Benchmark for AlBr3 (P21/c)

Density. Calculations give 3.45 g/cm³ with r2SCAN+rVV10, 3.12 g/cm³ with r²SCAN and 3.33 g/cm³ with r2SCAN+D4. Experiment gives 3.2 g/cm³ (given as relative density), 3.21 g/cm³ (298 K), 3.205 g/cm³ (monoclinic) and 3.29 g/cm³ (single crystal).

Cohesive energy. Calculations give 3.21 eV/atom with diffusion Monte Carlo, on the r2SCAN+rVV10 structure, 3 eV/atom with RPA, on the r2SCAN+rVV10 structure, 3.15 eV/atom with r²SCAN and 3.27 eV/atom with r2SCAN+rVV10. In the lab it is 2.95 eV per atom (heats of formation).

Formation energy. Calculations give -1.037 eV/atom with revPBE+D3, -1.26 eV/atom with PET-OMATPES (a learned potential that was trained on r2SCAN), at its own relaxed structure and not DFT's, -1.186 eV/atom with vdW-DF2, -1.119 eV/atom with MACE-MPA-0 (a learned potential that was trained on PBE), at its own relaxed structure and not DFT's, -1.193 eV/atom with r2SCAN-L, -1.088 eV/atom with rev-vdW-DF2, -1.138 eV/atom with BEEF-vdW, -1.18 eV/atom with HSE06+D3, -1.232 eV/atom with r2SCAN+D4, -1.256 eV/atom with r²SCAN, -1.037 eV/atom with LDA, -1.069 eV/atom with vdW-DF-cx, -1.209 eV/atom with LAK and -1.22 eV/atom with r2SCAN+rVV10. In the lab it is -516 kJ/mol, or -1.34 eV/atom (formation enthalpy, 298 K), -527.2 kJ/mol, or -1.366 eV/atom (formation enthalpy, 298.15 K, evaluated thermochemical table), -527 kJ/mol, or -1.37 eV/atom (formation enthalpy, 298 K) and -511.3 kJ/mol, or -1.325 eV/atom (formation enthalpy, monoclinic, 298 K).